First-principles data

With rev-vdW-DF2, we obtain for Nb substituting for Pt in 1T-PtSe2 [P-3m1] (1 in 9) a substitution energy of -0.4 eV.
Calculations on the (10-10) wurtzite GaN surface (8.3 Å thin film) with vdW-DF-cx yield an electron affinity of 4.0 eV. In the lab, the (10-10) surface of GaN (P63mc) shows an electron affinity of 4.06 eV ((10-10) face, scanning tunnelling spectroscopy in vacuum).